Computed values

Task: estimate the TM result for FrK3Br4 (space group Cmmm).
Answer: calculated bandgap 4.03 eV

Q: What does PBEsol give for MgOF (space group C2/m)?
A: The cell volume per atom is 9.9 Å3/atom.

When MoSSe (P3m1) is measured, the band gap is 1.96 eV (film, 1 layer, 13 K, scanning tunnelling spectroscopy).
Task: estimate the r2SCAN+rVV10 result for bulk Janus 3R-MoSSe (+1.5% (0001) biaxial strain, out-of-plane dimension fixed).
Answer: calculated bandgap 0.74 eV

Task: estimate the SevenNet-0 (machine-learned potential) result for LuScHf2Ge8 (space group Cm).
Answer: formation energy -0.56 eV per atom

Task: estimate the MACE-MPA-0 (machine-learned potential) result for BaCaIr2Ge6 (space group Amm2) (under 12 GPa).
Answer: softest optical mode frequency at q = 0 (negative if unstable) 80.58 cm^-1

Task: estimate the PBEsol result for Ga2SbBi (space group I-42d) (remark: without LO-TO splitting).
Answer: highest phonon wavenumber at q = 0 (without LO–TO splitting) 209 cm^-1

Q: What does rev-vdW-DF2 give for Ag2Pd2AuSn (space group P1)?
A: The calculated bandgap is 0.00 eV.

Task: estimate the PBEsol result for Cs2CaGeCl6 (space group Fm-3m).
Answer: formation energy -1.85 eV per atom

Q: What does LDA give for TaIrCoAl (space group R3m) (biaxially strained by -2% in the (110) plane)?
A: The net magnetization is 0.00 Bohr magnetons per atom.

Q: What does PBEsol give for InGe2Sb (space group I-42d) (remark: without LO-TO splitting)?
A: The highest phonon wavenumber at q = 0 (without LO–TO splitting) is 221 cm^-1.

Task: estimate the evGW0@r2SCAN result for HBr phase III (space group Cmc21) (at 1 GPa).
Answer: calculated lowest direct bandgap 8.054 eV

Task: estimate the r2SCAN-L result for Ni2C (space group I4/mcm) (under 8 GPa).
Answer: density of electronic states g(E) within roughly 0.2 eV on either side of the Fermi level 0.378 states/eV per atom

Q: What does PBEsol+SOC give for Sr2BaBN3 (space group P4/mmm)?
A: The calculated bandgap is 0.00 eV.

Task: estimate the LDA result for BaCaW2O8 (space group I-4m2) (remark: doubtful: it includes the strain energy of another functional's geometry).
Answer: formation energy -2.87 eV per atom

Task: estimate the PBEsol result for CaHgSe2 (space group R-3m) (remark: without LO-TO splitting).
Answer: highest phonon wavenumber at q = 0 (without LO–TO splitting) 180 cm^-1

Task: estimate the HSE06 result for AgCo2BO4 (space group I-42m) (remark: not the ground state).
Answer: calculated bandgap 2.18 eV

Q: What does HSE06 give for InAlPSb (space group Pmc21)?
A: The highest Gamma-point phonon wavenumber of the calculated cell is 429.2 cm^-1.

Task: estimate the PBEsol result for ZrNiSi (space group Pnma) (remark: without LO-TO splitting).
Answer: highest phonon wavenumber at q = 0 (without LO–TO splitting) 402 cm^-1

Task: estimate the HSE06 result for Cd2Zn3SSe4 (space group R3m) (remark: without LO-TO splitting).
Answer: highest phonon wavenumber at q = 0 (without LO–TO splitting) 315 cm^-1

Q: What does MS2 give for MgZrIrIn (space group F-43m) (+1.5% uniaxial strain along [110])?
A: The elastic strain energy is 1.745 meV/atom and the stress along the uniaxial loading direction (positive for tension) is 2.162 GPa.

Q: What does r2SCAN give for Sn4MgS5 (space group R-3m) (on the lattice of Pb4MgS5) (remark: without LO-TO splitting)?
A: The highest phonon wavenumber at q = 0 (without LO–TO splitting) is 260 cm^-1.

Task: estimate the PBEsol result for In2Al3N3P2 (space group R3m) (remark: without LO-TO splitting).
Answer: highest phonon wavenumber at q = 0 (without LO–TO splitting) 695 cm^-1

Q: What does PBEsol give for NaGaS2 (space group I-42d)?
A: The directionally averaged hole effective mass (harmonic mean) is 0.618 mₑ, the Voigt–Reuss–Hill shear modulus is 11.32 GPa, the aggregate Young's modulus Y (VRH) is 30.72 GPa, the elastic modulus C11 is 78.70 GPa and the elastic modulus C12 is 29.55 GPa.

Q: What does PBEsol give for KAlSeTe (space group I212121) (+3.6% uniaxial strain along [010])?
A: The cell volume per atom is 32.0 Å3/atom.